{"compound": "Ga₄Se₃S", "space_group": "P3m1, no. 156", "system": "neutral Ga vacancy (V_Ga) (site 4 of 4), simulation box of 32 atoms", "method": "r2SCAN+D3(BJ)", "remark": "doubtful: the moment doesn't fit the electron count, so bands are partly filled on this k-mesh", "calculated largest energy gap near the Fermi level [eV]": 0.860, "calculated HOMO-LUMO gap [eV]": 0.000}
{"compound": "zinc-blende GaN", "space_group": "F-43m", "system": "(110) surface, 4.8 Å film", "method": "PBEsol+D3", "conduction band minimum below the vacuum level [eV]": 4.30, "measured": "GaN (wurtzite, P63mc): electron affinity = 4.1 eV (298 K)"}
{"compound": "LaNbO₄ (lanthanum niobium oxide)", "space_group": "I4₁/a, no. 88", "method": "GGA-PBEsol", "cell volume per atom [Å^3/atom]": 14.0, "measured": "LaNbO4 (C2/c): volume = 13.95 Å³/atom (diffraction)"}
{"compound": "Al₃PAsSb", "space_group": "P3m1, no. 156", "method": "LDA", "ΔEf [eV per atom]": -0.37}
{"compound": "TiSn₃O₈ (titanium tin oxide)", "space_group": "Cmmm, no. 65", "system": "neutral Sn vacancy (V_Sn) (site 1 of 2), simulation box of 24 atoms", "method": "B3LYP", "remark": "doubtful", "calculated largest energy gap near the Fermi level [eV]": 1.636, "total magnetic moment per cell [μB]": 4, "largest local spin magnetic moment μ_spin [μB]": 0.930}
{"compound": "low cristobalite (SiO₂)", "system": "(1 0 0)-oriented surface, film thickness 10.2 Å", "method": "HSE06", "calculated band gap Eg [eV]": 3.79, "measured": "bulk SiO2 (amorphous, fused silica): band gap = 9.0 eV (298 K)"}
{"compound": "rocksalt GeTe (1 0 0) surface", "space_group": "Fm3̄m, no. 225", "system": "film thickness 6.0 Å", "method": "RPBE", "calculated band gap Eg [eV]": 0.50, "measured": "bulk GeTe (amorphous): optical gap = 0.5 eV (300 K, photon energy where absorption coefficient is 100 cm-1, optical absorption)"}
{"compound": "ThPdSn intermetallic", "space_group": "F4̄3m, no. 216", "system": "(1 1 0)-oriented surface, film thickness 11.9 Å", "method": "HSE06", "calculated band gap Eg [eV]": 0.00}
{"compound": "Al₅P₃As₂ (1 0 0) surface", "space_group": "Imm2, no. 44", "system": "film thickness 4.0 Å", "method": "PET-OMat-S (machine-learned potential)", "specific surface energy [J/m2]": 0.64}
{"compound": "Pt₂Ni₃ intermetallic", "space_group": "C2/m, no. 12", "system": "(0 0 1)-oriented surface, film thickness 8.4 Å", "method": "PET-OMat-S (machine-learned potential)", "specific surface energy [J/m2]": 2.15}
{"compound": "WMoSe₃Te", "space_group": "P3m1, no. 156", "system": "substitutional Fe impurity at the W site (Fe_W), 1 in every 4 substituted", "method": "rev-vdW-DF2", "lattice parameter a [angstrom]": 3.364, "lattice parameter c [angstrom]": 13.22, "average nearest-neighbor distance at the 6-coordinate dopant site [angstrom]": 2.556, "relative variation of the volume per atom [%]": -0.353}
{"compound": "In₅GaN₆ (indium gallium nitride)", "space_group": "P3m1, no. 156", "system": "neutral In vacancy (V_In) (site 2 of 5), simulation box of 36 atoms", "method": "GGA-PBE", "calculated HOMO-LUMO gap [eV]": 0.000}